DFT results

formula, space group, system, observed, method, remark, result
rhombohedral cesium sodium rhodium chloride CsNa2RhCl6, "R-3, no. 148", 2 GPa, -, r2SCAN, -, unit-cell edge length a 6.466 Å; cell parameter along the c axis 22.77 Å; ρ_calc 2.989 g/cm^3; mean NN distance 2.513 Å; minimum first-shell distance around Rh 2.352 Å; distance from rhodium to the furthest atom in its first coordination sphere 2.352 Å
rhombohedral KBrCl2, "R-3m, no. 166", -, -, HSE06, -, lowest optical-branch frequency at the BZ center (negative for an imaginary mode) 38.29 1/cm
rhombohedral Ba4N2HCl, "R-3m, no. 166", -, -, r2SCAN+D3(BJ)-ATM, -, V/N 25.5 Å^3/atom
ZrCuGaAl, Pmmm, -, -, HSE06, -, B0 116 GPa
Ag2SrCdCl6, R3, -, -, evGW0@r2SCAN, -, calculated smallest valence-to-conduction band gap at the same k-point 4.706 eV
rhombohedral InAl4PAs4, "R3m, no. 160", -, -, PBEsol, -, formation enthalpy -0.39 eV/atom
monoclinic gallium(III) sulfide, -, 8 GPa, "Ga2S3 (γ, F-43m) at ambient pressure: electronic permittivity 5.8 (298 K, infrared reflectivity)", r2SCAN, -, lowest optical-branch frequency at the BZ center (negative for an imaginary mode) 70.86 1/cm; mean electronic dielectric constant ε∞ 6.102; directionally averaged long-wavelength refractive index 2.470
tetragonal intermetallic FePdPt2, "P4/mmm, no. 123", -0.75% [110] uniaxial strain, -, LDA, -, net spin moment 1.04 μ_B/atom
orthorhombic HfSiGe2O8, "Cmmm, no. 65", -, -, PBEsol, -, average electron effective mass 0.33 m_e
tetragonal intermetallic Ti2WRh, "P4/mmm, no. 123", -, -, BLYP, -, average DOS within approximately ±0.2 eV of the Fermi level 0.733 states/eV per atom; average Fermi velocity 3.457 10⁵ m/s
chalcopyrite silver aluminium selenide, -, "uniaxial ε_[001] = +2%, ε⊥ = 0", -, r2SCAN, -, energy relative to the unstrained structure 2.096 meV/atom; applied uniaxial stress (σ > 0 for tension) 1.354 GPa
orthorhombic lanthanum oxysulfide, "Pnnm, no. 58", -, "La2O2S (P-3m1): formation enthalpy -1724 kJ/mol (powder, average of compiled experimental values)", BLYP, doubtful: it includes the strain energy of another functional's geometry, formation enthalpy -3.17 eV/atom
Mg2Si3GeO10, P-1, -, -, MACE-MPA-0 (machine-learned potential), -, lowest optical-branch frequency at the BZ center (negative for an imaginary mode) 155.9 1/cm
tetragonal Bi3S3O2, "I4/mmm, no. 139", "uniaxial ε_[100] = +3%, ε⊥ = 0", -, r2SCAN+D3(BJ), -, mean NN distance 2.407 Å; minimum first-shell distance around O 2.334 Å; distance from oxygen to the furthest atom in its first coordination sphere 2.370 Å
orthorhombic intermetallic Mg3Sc6Hf2Ti, "Cmmm, no. 65", -, -, r2SCAN+D3(BJ), -, average DOS within approximately ±0.4 eV of the Fermi level 0.976 states/eV per atom; mixing energy relative to MgSc2Hf and MgSc2Ti in the P4/mmm structure 5.521 meV/atom
hexagonal intermetallic ZrZnIn, "P63/mmc, no. 194", -, -, PBEsol, doubtful, in-plane Drude plasma frequency 3.330 eV
W3Mo5, P4/mmm, on the lattice of W3Cr5, -, r2SCAN, -, lowest optical-branch frequency at the BZ center (negative for an imaginary mode) 92.15 1/cm
RuCuP, F-43m, -, -, r2SCAN, -, average DOS within approximately ±0.2 eV of the Fermi level 0.463 states/eV per atom; average Fermi velocity 6.480 10⁵ m/s; G_VRH 67.29 GPa; polycrystalline Young's modulus (Hill) 181.8 GPa; C11 295.4 GPa; C12 157.9 GPa
orthorhombic intermetallic ScRhAgAu, "Pmmm, no. 47", -, -, HSE06, -, calculated E_gap 0.00 eV
monoclinic Ga2S2Se, "Cc, no. 9", (001)-plane biaxial strain: -1%, -, PBEsol, without LO-TO splitting, ω_max(Γ) 388 1/cm
rhombohedral magnesium germanium nitride, "R3m, no. 160", -, -, LDA, doubtful: the gap is so narrow that the bands may be inverted, directionally averaged hole effective mass (harmonic mean) 0.331 m_e
tetragonal HgSiN2, "I-42d, no. 122", -, -, r2SCAN, -, formation enthalpy -0.37 eV/atom
khatyrkite (Al2Cu), -, -, formation enthalpy -9.75 kcal/mol (298 K), PBEsol, -, formation enthalpy -0.18 eV/atom
tetragonal intermetallic Ti2NiGa, "P4/mmm, no. 123", -, -, r2SCAN, doubtful: two programs disagree under PBEsol, c-axis resistivity–mean free path product 12.58 10⁻¹⁶ Ω m²
tetragonal B5N2P2As, "I-4m2, no. 119", -, -, PET-OMat-S (machine-learned potential), without LO-TO splitting, ω_max(Γ) 907 1/cm
orthorhombic HgZn3SeTe3, "Amm2, no. 38", -, -, HISS, -, calculated smallest valence-to-conduction band gap at the same k-point 1.216 eV
orthorhombic scandium zinc gallium oxide ScZnGaO4, "Imma, no. 74", -, -, HSE06, -, calculated E_gap 4.48 eV
tetragonal Cs2TeCl4I2, "I4/mmm, no. 139", 3 GPa, -, DD-RSH-CAM, -, calculated E_gap 2.48 eV
cubic intermetallic MnGa, "Pm-3m, no. 221", -, -, PBEsol, -, average DOS within approximately ±0.2 eV of the Fermi level 0.843 states/eV per atom; average Fermi velocity 3.091 10⁵ m/s; spin polarization near the Fermi level -70.64 %; maximum site-projected spin moment 1.821 μB
tetragonal intermetallic MgMnCo2, "P4/mmm, no. 123", "-2.25% biaxial strain parallel to (001), zero out-of-plane strain", -, HSE06, doubtful: it relaxed to a cell whose proportions differ from the given one's by over 8%; without LO-TO splitting, ω_max(Γ) 267 1/cm
orthorhombic titanium diselenide, "Pbcn, no. 60", (001)-plane biaxial strain: -2.4%, -, GFN1-xTB (tight binding), doubtful: it relaxed to a cell whose proportions differ from the given one's by over 8%, average DOS within approximately ±0.4 eV of the Fermi level 1.728 states/eV per atom; energy relative to the unstrained structure 11.11 meV/atom; mean biaxial stress (tension positive) -3.311 GPa
orthorhombic strontium magnesium phosphide Sr2MgP2, "Cmc21, no. 36", -, -, HSE06, -, calculated smallest valence-to-conduction band gap at the same k-point 2.225 eV